Calculated properties

We ran r2SCAN meta-GGA on Y3Zn2Ga (P-3m1, no. 164) (biaxially strained by +0.8% in the (0001) plane) and found that its calculated band gap is 0.00 eV. We ran HSE06+D3(BJ) on C12H14N4O6Zn (P-1, no. 2) (at 0.5 GPa) and found that its calculated band gap is 4.02 eV. When CoAlCl6 (C2/m) is calculated with HSE06 hybrid DFT, the calculated band gap is 3.47 eV. When alpha-tin selenide (Pnma, no. 62) (+2.25% shear, axes [010] and [001]) is calculated with HSE06 hybrid DFT, the calculated band gap is 1.10 eV. Experiment gives unstrained SnSe (orthorhombic GeS type, Pnma) a band gap of 0.9 eV.